DFT results

Within PW91, ordered Sn0.5Si0.5O2 (space group Cmmm) is found to have an atomic volume of 10.2 Å³/atom.
MgHgO2 (space group P3m1) was studied in DFT-LDA, where its atomic volume equals 14.1 Å³/atom.
GaAl5P6 (space group Pmm2) was studied in MACE-MPA-0 (machine-learned potential), where its atomic volume equals 20.7 Å³/atom.
ZrNb3O8 (space group P2/m) was studied in SevenNet-0 (machine-learned potential), where its atomic volume equals 12.6 Å³/atom.
BaSrTi2O6 (space group Cm) was studied in MACE-MPA-0 (machine-learned potential), where its atomic volume equals 12.9 Å³/atom.
Within PET-OMat-S (machine-learned potential), Ga2AlSb3 (space group C2/m) (+1% biaxial strain in the (001) plane) is found to have an atomic volume of 24.1 Å³/atom.
KPb2Cl5 (space group I4/mcm) (at 3 GPa) was studied in DFT (PBEsol), where its atomic volume equals 23.9 Å³/atom. In the lab, KPb2Cl5 (P21/c) at ambient pressure shows a volume of 27.44 Å³/atom (diffraction).
Within DFT (PBE), Pr2NiCuAl2 (space group Pm) is found to have an atomic volume of 20.5 Å³/atom.
CoNiSi4 (space group R-3m) (+3% biaxial strain in the (0001) plane) was studied in CHGNet 0.3.0 (machine-learned potential), where its atomic volume equals 13.2 Å³/atom.
ordered PbS0.5Se0.5 (space group P4/mmm) was studied in SevenNet-0 (machine-learned potential), where its atomic volume equals 28.6 Å³/atom.
Within PET-OMat-S (machine-learned potential), C15 HfZn2 (space group Fd-3m) is found to have an atomic volume of 16.5 Å³/atom. As measured, it has a volume of 16.34 Å³/atom (diffraction).
MgZnSSe (space group Pmm2) was studied in DFT-LDA, where its atomic volume equals 22.1 Å³/atom.
rock-salt ZnS (space group Fm-3m) was studied in DFT (PBE), where its atomic volume equals 16.6 Å³/atom. Experiment gives ZnS (P63mc) a volume of 19.81 Å³/atom (diffraction).
Within DFT (PBEsol), Ni2AuSn (space group Fm-3m) is found to have an atomic volume of 14.3 Å³/atom.
CrTe2 (space group Pa-3) (spins ferromagnetic) was studied in LAK (remark: doubtful), where its atomic volume equals 28.6 Å³/atom.
FeTaP2Cl2 (space group P-6m2) was studied in PBE+D3(BJ), where its atomic volume equals 16.6 Å³/atom.
Within DFT (PBE), PbTa2O6 (space group R3) is found to have an atomic volume of 14.1 Å³/atom.
Within DFT-LDA, Ge2Sb2S5 (space group Cm) is found to have an atomic volume of 21.9 Å³/atom.
Mo2GaC MAX phase (space group P6_3/mmc) was studied in DFT (PBEsol), where its atomic volume equals 13.0 Å³/atom.
TaMo2N3 (space group C2/m) (at 7.5 GPa) was studied in PET-MAD-S 1.6 (machine-learned potential) (remark: doubtful: it relaxed to a cell whose proportions differ from the given one's by over 8%), where its atomic volume equals 10.1 Å³/atom.
GaScB2N4 (space group P3m1) was studied in rev-vdW-DF2, where its atomic volume equals 9.2 Å³/atom.
Within DFT (PBEsol), 4H-Au (started as P63/mmc) is found to have an atomic volume of 17.0 Å³/atom. Experiment gives Au (Fm-3m) a volume of 16.96 Å³/atom (diffraction).
Within MACE-MPA-0 (machine-learned potential), Ge4N4OS (space group Cm) (-3% biaxial strain in the (001) plane) is found to have an atomic volume of 14.1 Å³/atom.
Ti3IrSi4 (space group Pm) was studied in PET-OMat-S (machine-learned potential), where its atomic volume equals 14.5 Å³/atom.
Within DFT (PBEsol), Sn2SiGeO8 (space group Pmmm) (-1% biaxial strain in the (001) plane) is found to have an atomic volume of 10.3 Å³/atom.
Within DFT (PBEsol), alpha-CuInSe2 is found to have an atomic volume of 24.1 Å³/atom. Experimentally, it has a volume of 24.30 Å³/atom (293 K, diffraction).
InAsO4 (space group P3_121) (+0.8% biaxial strain in the (0001) plane) was studied in CHGNet 0.3.0+D3(BJ) (machine-learned potential), where its atomic volume equals 13.9 Å³/atom.
LuGaO3 (space group C2/m) was studied in DFT (PBE), where its atomic volume equals 12.5 Å³/atom.
Mn5Co4Ni (space group P4/mmm) was studied in DFT (PBEsol), where its atomic volume equals 11.3 Å³/atom.
Within vdW-DF-cx, Ba2LaRuO6 (space group C2/m) is found to have an atomic volume of 15.6 Å³/atom. In the lab, Ba2LaRuO6 (P-1) shows a volume of 15.59 Å³/atom (diffraction).
In2AlP2As (space group P3m1) (at 1.5 GPa) was studied in GFN1-xTB (tight binding), where its atomic volume equals 24.2 Å³/atom.
Within PET-OMat-S (machine-learned potential), Li2Eu (space group Fd-3m) is found to have an atomic volume of 28.4 Å³/atom.